With SevenNet-0 (machine-learned potential), we obtain for the (010) surface of orthorhombic TiVO$_4$ (Cmmm, orthorhombic) (13.0 Å film) a surface formation energy of 0.36 J/m2.
Calculations on rhombohedral AgCu$_3$O$_2$ (R$\bar{3}$m, rhombohedral) with MACE-MPA-0 (machine-learned potential) yield a G$_H$ of 5.13 GPa, a polycrystalline Young's modulus (Hill) of 15.03 GPa, an elastic tensor component C$_{11}$ of 93.63 GPa, an elastic tensor component C$_{12}$ of 67.96 GPa, an elastic tensor component C$_{13}$ of 63.11 GPa and an elastic tensor component C$_{33}$ of 77.19 GPa.
With PET-MAD-S 1.6+D3(BJ) (machine-learned potential), we obtain for monoclinic GeSi$_2$N$_4$ (P2$_1$/m, monoclinic) a V/N of 10.9 A^3/atom.
With SCAN, we obtain for the (11$\bar{2}$0) surface of anti-CdCl2-type cesium oxide (10.3 Å film) (remark: doubtful: it includes the strain energy of another functional's geometry) a surface formation energy of 0.25 J/m2.
With r2SCAN meta-GGA, we obtain for hexagonal MoNbS$_2$Se$_2$ (P$\bar{6}$m2, hexagonal) an electronic density of states near the Fermi level (within about 0.4 eV) of 0.410 states/eV per atom.
With r2SCAN meta-GGA, we obtain for the (110) surface of tetragonal W$_4$Mo$_3$ (I4/mmm, tetragonal) (11.1 Å film) (remark: doubtful) an electronic density of states near the Fermi level (within about 0.2 eV) of 0.734 states/eV per atom.
Calculations on a (110) film of Li2AgCd (about 9 Å thick, with Cu for the outermost Ag) with DFT (PBEsol) yield an average nearest-neighbor distance of 2.631 Å, a geometric thickness (center to center of the outermost atoms) of 6.694 Å and a distance from a substituent to the closest unsubstituted atom of the slab of 2.519 Å.
Calculations on tetragonal AlFeCoNi (I4/mmm, tetragonal) with DFT (PBEsol) yield a density ρ of 7.402 g cm⁻³, an average nearest-neighbor distance of 2.441 Å, a lattice constant a of 4.046 Å, a cell parameter along the c axis of 10.99 Å, an average distance from Fe to its 14 nearest neighbors of 2.608 Å and an average distance from Al to its 14 nearest neighbors of 2.607 Å.
With DFT-LDA, we obtain for a neutral C vacancy in tetragonal ordered Sn$_{1.5}$Ge$_{0.5}$C (I$\bar{4}$m2, tetragonal) (30-atom cell) an average displacement of first-nearest-neighbor atoms away from the defect site of -0.006 Å and a largest displacement magnitude among host-lattice atoms of 0.542 Å.
Calculations on an atomically thin sheet of monoclinic tungsten sulfoselenide (WSeS) (C2/m, monoclinic) (1 layer) with DFT-LDA (remark: doubtful: it includes the strain energy of another functional's geometry) yield a formation energy per atom of -0.77 eV/atom.
With MACE-MPA-0 (machine-learned potential), we obtain for Ti2AlGaO6 (R3) a θ$_D$ from elastic constants of 585.8 K.
Calculations on monoclinic ordered Hf$_{0.5}$Ti$_{0.5}$O$_2$ (P2/c, monoclinic) with DFT (PBE) yield a formation energy per atom of -3.29 eV/atom. Measurements on HfTiO4 (orthorhombic alpha-PbO2 type, disordered, Pbcn) find a formation enthalpy of -2034 kJ/mol (powder, 298 K, oxide-melt solution calorimetry with tabulated oxide enthalpies).
With AM05, we obtain for a substitutional Zn impurity at the Al site (next to 3 As and 1 Sb) in rhombohedral ordered AlAs$_{0.5}$Sb$_{0.5}$ (R3m, rhombohedral) (1 in 14) (remark: doubtful: it includes the strain energy of another functional's geometry) a substitution energy E$_{sub}$ of 0.75 eV.
With DFT (PBEsol), we obtain for half-Heusler YAuPb an electronic density of states near the Fermi level (within about 0.2 eV) of 0.082 states/eV per atom.
Calculations on the (0001) surface of hexagonal Ir$_3$Pt (P6$_3$/mmc, hexagonal) (4.5 Å film) with DFT-LDA (remark: doubtful: it includes the strain energy of another functional's geometry) yield a surface formation energy of 2.34 J/m2.
Calculations on neutral Hf on the Zr site in rhombohedral ordered Hf$_{0.5}$Zr$_{0.5}$C (R$\bar{3}$m, rhombohedral) (28-atom cell) with WC yield an electronic density of states near the Fermi level (within about 0.4 eV) of 0.156 states/eV per atom.